Within DFT (PBE), ZnCdTe2 (P3m1, no. 156) (superlattice with 2/2 periodicity) is found to have an atomic volume of 32.9 A^3/atom. Within DFT (PBEsol), CdSnNP (P3m1) is found to have an atomic volume of 19.8 A^3/atom. Fe2CoPt (Pmmm, no. 47) was studied in EAM (force field), where its atomic volume equals 11.9 A^3/atom. In the lab, NaLiTe (Pnma) shows a volume of 25.07 Å³/atom (diffraction). Within MACE-MPA-0+D3(BJ) (machine-learned potential), NaLiTe (P4/nmm, no. 129) is found to have an atomic volume of 23.4 A^3/atom. Within DFT (PBE), bismuth antimonide (P2_1/m, no. 11) (superlattice with 2/2 periodicity) is found to have an atomic volume of 34.6 A^3/atom. ScNb (P-6m2, no. 187) (superlattice with 1/1 periodicity) was studied in DFT (PBE), where its atomic volume equals 20.6 A^3/atom. Within DFT (PBEsol), Al2LaSbO6 (P4/mmm) (2 + 2 superlattice) is found to have an atomic volume of 10.5 A^3/atom. zinc-blende SiGe (F-43m) (1 + 1 superlattice) was studied in PET-OMat-S (machine-learned potential), where its atomic volume equals 22.0 A^3/atom. As measured, Ge (Fd-3m) has a volume of 22.63 Å³/atom (diffraction). Within GFN1-xTB (tight binding), germanium is found to have an atomic volume of 24.4 A^3/atom. MoWGe2Si2 (Cmmm, no. 65) (superlattice with 1/1 periodicity) was studied in DFT (PBE), where its atomic volume equals 14.5 A^3/atom. tungsten sulfoselenide (R3m, no. 160) (superlattice with 4/4 periodicity) was studied in PET-OMat-S+D3(BJ) (machine-learned potential), where its atomic volume equals 18.8 A^3/atom. In4AlGaAs4Sb2 (P3m1, no. 156) (superlattice with 2/2 periodicity) was studied in PET-MAD-S 1.6 (machine-learned potential), where its atomic volume equals 28.7 A^3/atom. Within PET-OMat-S (machine-learned potential), Ni2GeSi (Pmn2_1, no. 31) is found to have an atomic volume of 12.9 A^3/atom. YAuZn (I4mm, no. 107) was studied in DFT (PBEsol), where its atomic volume equals 19.7 A^3/atom. Within rev-vdW-DF2, Sn2Ge2SSeTe2 (Pm, no. 6) (superlattice with 4/4 periodicity) is found to have an atomic volume of 27.4 A^3/atom. PdIrCo4Pt2 (P2/m) (1 + 1 superlattice) was studied in SevenNet-0 (machine-learned potential), where its atomic volume equals 13.4 A^3/atom. Pd2GeSi (Pmn2_1, no. 31) was studied in PW91, where its atomic volume equals 16.0 A^3/atom. Within DFT (PBE), zinc-blende AlP (F-43m) is found to have an atomic volume of 20.9 A^3/atom. Within optB88-vdW, WMo3 (P4/mmm) is found to have an atomic volume of 16.0 A^3/atom. As measured, GaN (P63mc) has a volume of 11.52 Å³/atom (diffraction). zinc-blende GaN (F-43m) was studied in DFT (PBEsol), where its atomic volume equals 11.4 A^3/atom. CsSnI2Br (Pmmm, no. 47) was studied in PET-OMat-S (machine-learned potential), where its atomic volume equals 45.8 A^3/atom. Within DFT (PBE), In4AsPSb2 (P222_1, no. 17) (superlattice with 2/2 periodicity) is found to have an atomic volume of 32.4 A^3/atom. Within DFT-LDA, WMoSe4 (P-6m2, no. 187) is found to have an atomic volume of 19.5 A^3/atom. CoPtPdNi (Pmmm, no. 47) was studied in MACE-MPA-0 (machine-learned potential), where its atomic volume equals 13.4 A^3/atom. Within DFT (r2SCAN), MoWN2 (P3m1, no. 156) (superlattice with 2/2 periodicity) is found to have an atomic volume of 10.1 A^3/atom. Within DFT (r2SCAN), Al2Ga2PAs2Sb (Amm2) (1 + 1 superlattice) is found to have an atomic volume of 23.8 A^3/atom. Ti2Cr2CN3 (Cmmm, no. 65) (superlattice with 1/1 periodicity) was studied in DFT (PBEsol), where its atomic volume equals 8.9 A^3/atom. Within DFT-LDA, CdZnSeS (R3m, no. 160) is found to have an atomic volume of 22.9 A^3/atom. Within DFT (PBEsol), Cs2Sn2IBr4Cl (P4/mmm, no. 123) (superlattice with 2/2 periodicity) is found to have an atomic volume of 39.2 A^3/atom. Within DFT (r2SCAN), Sn4TeSeS6 (C2, no. 5) (superlattice with 2/2 periodicity) is found to have an atomic volume of 31.0 A^3/atom. Sc2TaNbRu2Fe2 (Pma2, no. 28) (superlattice with 2/2 periodicity) was studied in DFT (PBEsol), where its atomic volume equals 14.9 A^3/atom. In experiments on LiTaO3 (R3c), the volume is 10.56 Å³/atom (diffraction). Within DFT (PBE), ferroelectric lithium tantalate (R3c, no. 161) is found to have an atomic volume of 10.8 A^3/atom.